How well do first-principles methods describe C3H9ClOPdS (P21/c)?

Volume. Calculations give 10.41 Å³/atom with r²SCAN+rVV10. Experiment gives 10.75 Å³/atom (100 K, diffraction).